chalcopyrite ZnSiP2 (I-42d, tetragonal), (100) plane strained biaxially by +1% | DFT (r2SCAN) | mean atomic volume: 19.1 A^3/atom
Cd4SnGeO8 (C2/m, monoclinic), (010) plane strained biaxially by +1.5% | DFT (r2SCAN) | mean atomic volume: 13.5 A^3/atom
MgPt2Ni (C2/m, monoclinic) | MACE-MPA-0 (machine-learned potential) | mean atomic volume: 14.4 A^3/atom
ilmenite-type NaNbO3 | DFT (PBEsol) | mean atomic volume: 12.8 A^3/atom; vs observed: volume 12.83 Å³/atom (diffraction)
Hg7SeTe6 (R3m) | DFT (r2SCAN) | mean atomic volume: 34.6 A^3/atom
RhPt2Sn (P4/mmm, tetragonal) | DFT (r2SCAN) | mean atomic volume: 15.8 A^3/atom
SrNbO3 (R-3c, rhombohedral) | SevenNet-0 (machine-learned potential) | mean atomic volume: 13.6 A^3/atom; vs observed: SrNbO3 (Pnma): volume 13.07 Å³/atom (diffraction)
YSc3 (P6_3/mmc, hexagonal) | optB88-vdW | mean atomic volume: 25.8 A^3/atom
BiTaSe4 (I41/a) | DFT (r2SCAN) | mean atomic volume: 27.8 A^3/atom
B3 BeTe | CHGNet 0.3.0 (machine-learned potential) | mean atomic volume: 22.5 A^3/atom
Ba2LiAuAs2 (P-6m2, hexagonal) | SevenNet-0 (machine-learned potential) | mean atomic volume: 27.9 A^3/atom
A15 Mo3Ir, external pressure of 2.5 GPa | BEEF-vdW | mean atomic volume: 15.5 A^3/atom
Zr2As (I4/mmm, tetragonal), +2% uniaxial deformation along [001] | hybrid DFT (HSE06) | mean atomic volume: 19.7 A^3/atom
InAl2P3 (P3m1, trigonal), external pressure of 2 GPa | DFT (r2SCAN) | mean atomic volume: 21.6 A^3/atom
CePdP (P6_3/mmc, hexagonal) | DFT (PBEsol) | mean atomic volume: 19.3 A^3/atom
CsLi2F3 (I4/mmm, tetragonal) | DFT (PBEsol) | mean atomic volume: 13.3 A^3/atom
CdZn2WAs4 (I-42m, tetragonal) | MACE-MPA-0 (machine-learned potential) | mean atomic volume: 24.9 A^3/atom
InHgBi2As2 (Pm, monoclinic) | AM05 | mean atomic volume: 26.1 A^3/atom
SrCa2As2P (Amm2, orthorhombic) | hybrid DFT (HSE06) | mean atomic volume: 27.1 A^3/atom
Ba2SrAg (P4/mmm, tetragonal) | DFT (PBEsol) | mean atomic volume: 43.3 A^3/atom
AuAlSe2 (P4_2/m, tetragonal) | DFT (r2SCAN) | mean atomic volume: 29.3 A^3/atom
HfSn2Te6 (P-3m1, trigonal) | rVV10 | mean atomic volume: 32.8 A^3/atom
Na3H2F (Immm, orthorhombic) | PET-MAD-S 1.6 (machine-learned potential) | mean atomic volume: 12.9 A^3/atom
Cu2SiO4 (I-42d), +1.6% biaxial strain in the (001) plane | hybrid DFT (HSE06) | mean atomic volume: 11.4 A^3/atom
CsYTe2 (P6_3/mmc, hexagonal) | DFT (PBEsol) | mean atomic volume: 37.8 A^3/atom
KRbAg2Se2 (P4mm, tetragonal) | hybrid DFT (HSE06) | mean atomic volume: 27.7 A^3/atom
Ta2W2Ti (I4mm, tetragonal) | EAM (force field) | mean atomic volume: 16.9 A^3/atom
NbHf3C4 (Pmmm, orthorhombic) | DFT (r2SCAN) | mean atomic volume: 12.1 A^3/atom
Ti4HfRu (P4/mmm, tetragonal) | DFT (r2SCAN) | mean atomic volume: 17.1 A^3/atom
GaScIn2N4 (Cm), -1% biaxial strain in the (100) plane | DFT (r2SCAN) | mean atomic volume: 11.4 A^3/atom
Ac4N2SeO2 (C2/m, monoclinic) | DFT (PBEsol) | mean atomic volume: 24.1 A^3/atom
PdSe2F (C2221), +3% uniaxial strain along [100] | r2SCAN-L | mean atomic volume: 19.5 A^3/atom